First-principles data

NbWS2Se2 (space group Cm, no. 8) by MS2 -> density of states within about 0.4 eV of the Fermi energy 0.412 states/eV per atom
TiGeSi (space group F222, no. 22), Ga substituting for Ge (GaGe), 1 in 12 by PBE -> density of states within about 0.4 eV of the Fermi energy 0.399 states/eV per atom
body-centered tetragonal indium by r2SCAN -> density of states within about 0.4 eV of the Fermi energy 0.410 states/eV per atom
LiFe6Ge4 (space group R-3m, no. 166) by PW91 -> density of states within about 0.4 eV of the Fermi energy 0.785 states/eV per atom, DOS spin polarization near EF -52.46 %, maximum site-projected spin moment 1.566 Bohr magnetons
ordered Sn0.125Ge0.625Si0.25 (space group P3m1, no. 156), Sb substituting for Sn (SbSn), 1 in 4 by rev-vdW-DF2 -> density of states within about 0.4 eV of the Fermi energy 0.191 states/eV per atom
ordered Hf0.6Zr0.4C (space group R-3m, no. 166), N substituting for C (NC) (next to 6 Zr), 6.67% N by PBEsol -> density of states within about 0.4 eV of the Fermi energy 0.155 states/eV per atom
IrPt (space group R-3m, no. 166) by PBEsol -> density of states within about 0.4 eV of the Fermi energy 1.292 states/eV per atom
BaIr2P2 (space group I4/mmm, no. 139), As substituting for P (AsP), 10% As by PBEsol -> density of states within about 0.4 eV of the Fermi energy 0.459 states/eV per atom
NiTi2 (space group Fm-3m, no. 225) by PBEsol -> density of states within about 0.4 eV of the Fermi energy 1.558 states/eV per atom
CoPtNiAl3 (space group C2/m, no. 12) by PBE -> density of states within about 0.4 eV of the Fermi energy 0.511 states/eV per atom, DOS spin polarization near EF -7.00 %, maximum site-projected spin moment 0.451 Bohr magnetons
Rh3Si2 (space group P-3m1) by PBEsol -> density of states within about 0.4 eV of the Fermi energy 0.263 states/eV per atom
RuIr3O8 (space group Cmmm, no. 65), F substituting for O (FO) (site 3 of 3), 6.25% F by PBE -> density of states within about 0.4 eV of the Fermi energy 0.493 states/eV per atom
ordered Ta0.5Nb0.5Te0.5Se3.5 (space group P1, no. 1) by PBE -> density of states within about 0.4 eV of the Fermi energy 0.280 states/eV per atom
Ti3Ta2Nb3C4 (space group P3m1, no. 156), Cl substituting for C (ClC) (site 1 of 4), 25% Cl by LDA+SOC (remark: doubtful: the average over energy may be far from the value at the Fermi level itself, and can even change the other way) -> density of states within about 0.4 eV of the Fermi energy 0.769 states/eV per atom
cubic copper diselenide, S substituting for Se (SSe), 6.25% S by PBE -> density of states within about 0.4 eV of the Fermi energy 0.563 states/eV per atom
ordered Sn0.375Si0.625 (space group R3m, no. 160), under +1.6% of biaxial strain in the (0001) plane by PBEsol -> density of states within about 0.4 eV of the Fermi energy 0.068 states/eV per atom
LaNbInC (space group P63mc) by PBE -> density of states within about 0.4 eV of the Fermi energy 0.662 states/eV per atom
TiSi (space group Cmmm), Mg substituting for Ti, 1 in 16 by r2SCAN -> density of states within about 0.4 eV of the Fermi energy 0.549 states/eV per atom
LaPd2In (space group P63/mmc), Pb substituting for In, 1 in 8 by r²SCAN+rVV10 -> density of states within about 0.4 eV of the Fermi energy 0.506 states/eV per atom
ordered Hf0.5Ti0.5Si (space group Cm, no. 8) by PBE -> density of states within about 0.4 eV of the Fermi energy 0.347 states/eV per atom
bcc barium by PBE -> density of states within about 0.4 eV of the Fermi energy 1.009 states/eV per atom, Hill-averaged shear modulus GH 15.13 GPa, polycrystalline Young's modulus (Hill) 35.90 GPa, C11 35.32 GPa, C12 10.94 GPa, C44 17.48 GPa [experiment: shear modulus = 4.9 GPa (bcc), Young's modulus = 12.7 GPa (293 K, low reliability), C11 = 12.6 GPa (single crystal), C12 = 8 GPa (single crystal), C44 = 9.5 GPa (300 K, inelastic neutron scattering)]
ordered Ta0.5Nb0.5C (space group P-6m2, no. 187), Mo substituting for Nb (MoNb), 1 in 9 by LDA -> density of states within about 0.4 eV of the Fermi energy 0.700 states/eV per atom
211 MAX phase Zr2AlC, neutral Al-on-Zr antisite defect (AlZr), 32-atom cell by LAK -> density of states within about 0.4 eV of the Fermi energy 0.324 states/eV per atom
ThSi (space group P63/mmc), neutral Th vacancy, 32-atom cell by r²SCAN+SOC -> density of states within about 0.4 eV of the Fermi energy 0.699 states/eV per atom